Computed values

[B3LYP] zinc-blende aluminum antimonide: shear modulus (isotropic average) = 33.5 GPa, isotropic Young's modulus = 82.2 GPa, isotropic Poisson ratio ν = 0.225, elastic stiffness c11 = 82.0 GPa, elastic stiffness c12 = 33.8 GPa, elastic stiffness c13 = 33.8 GPa; vs expt.: shear modulus = 33 GPa (polycrystal, 298 K), Young's modulus = 79.4 GPa (zincblende, isotropic polycrystal average), Poisson's ratio = 0.26 (polycrystal, 298 K), C11 = 87.69 GPa (zinc blende, 300 K), C12 = 44.27 GPa (single crystal, 300 K)
[BLYP] post-perovskite PtCaO3: shear modulus (isotropic average) = 63.0 GPa, isotropic Young's modulus = 163 GPa, isotropic Poisson ratio ν = 0.297, elastic stiffness c11 = 303 GPa, elastic stiffness c12 = 74.3 GPa, elastic stiffness c13 = 47.2 GPa
[rVV10] yttrium nickel borocarbide [I4/mmm, No. 139]: shear modulus (isotropic average) = 72.8 GPa, isotropic Young's modulus = 192 GPa, isotropic Poisson ratio ν = 0.319, elastic stiffness c11 = 268 GPa, elastic stiffness c12 = 132 GPa, elastic stiffness c13 = 133 GPa; vs expt.: C11 = 294 GPa (300 K, ultrasound), C12 = 157 GPa (300 K, ultrasound), C13 = 125 GPa (single crystal, 300 K, resonant ultrasound spectroscopy)
[optB86b-vdW] face-centered cubic gold: shear modulus (isotropic average) = 21.1 GPa, isotropic Young's modulus = 60.5 GPa, isotropic Poisson ratio ν = 0.436, elastic stiffness c11 = 172 GPa, elastic stiffness c12 = 149 GPa, elastic stiffness c13 = 149 GPa; vs expt.: shear modulus = 28 GPa (fcc, 293 K), Young's modulus = 80 GPa (fcc, 298 K), Poisson's ratio = 0.42 (fcc), C11 = 192.3 GPa (single crystal, 300 K, adiabatic), C12 = 157 GPa (single crystal, 298 K, adiabatic)
[MS2] wurtzite zinc oxide [P63mc, No. 186]: shear modulus (isotropic average) = 41.7 GPa, isotropic Young's modulus = 115 GPa, isotropic Poisson ratio ν = 0.375, elastic stiffness c11 = 214 GPa, elastic stiffness c12 = 131 GPa, elastic stiffness c13 = 116 GPa; vs expt.: shear modulus = 44.2 GPa, Young's modulus = 122 GPa (hexagonal, polycrystal, 293 K), Poisson's ratio = 0.36 (polycrystal, 298 K), C11 = 206 GPa (wurtzite, 298 K), C12 = 121.1 GPa (single crystal, 300 K), C13 = 105.1 GPa (zincite, single crystal, 298 K)
[BLYP] LiH [Fm-3m]: shear modulus (isotropic average) = 39.2 GPa, isotropic Young's modulus = 85.6 GPa, isotropic Poisson ratio ν = 0.0908, elastic stiffness c11 = 70.5 GPa, elastic stiffness c12 = 17.0 GPa, elastic stiffness c13 = 17.0 GPa; vs expt.: shear modulus = 35.6 GPa (polycrystal, 298 K, 7Li isotope, ultrasound), Young's modulus = 76 GPa (polycrystal, 298 K, 7Li isotope, ultrasound), Poisson's ratio = 0.089 (powder, ultrasonic pulse-echo), C11 = 63.6 GPa (single crystal, ultrasonic sound velocity), C12 = 14.85 GPa (single crystal, 298 K, natural Li isotopes, adiabatic)
[RPBE] lithium lutetium fluoride [I41/a, No. 88]: shear modulus (isotropic average) = 32.0 GPa, isotropic Young's modulus = 83.7 GPa, isotropic Poisson ratio ν = 0.306, elastic stiffness c11 = 116 GPa, elastic stiffness c12 = 43.0 GPa, elastic stiffness c13 = 49.1 GPa
[r2SCAN] α-Zr [P63/mmc]: shear modulus (isotropic average) = 40.5 GPa, isotropic Young's modulus = 106 GPa, isotropic Poisson ratio ν = 0.313, elastic stiffness c11 = 152 GPa, elastic stiffness c12 = 64.1 GPa, elastic stiffness c13 = 63.5 GPa; vs expt.: shear modulus = 36.4 GPa (single crystal, Hill average of measured single-crystal constants), Young's modulus = 96.5 GPa (298 K), Poisson's ratio = 0.34 (alpha, hcp), C11 = 143.4 GPa (single crystal, ultrasonic), C12 = 72.8 GPa (hcp, single crystal, 298 K), C13 = 65.3 GPa (single crystal, ultrasonic)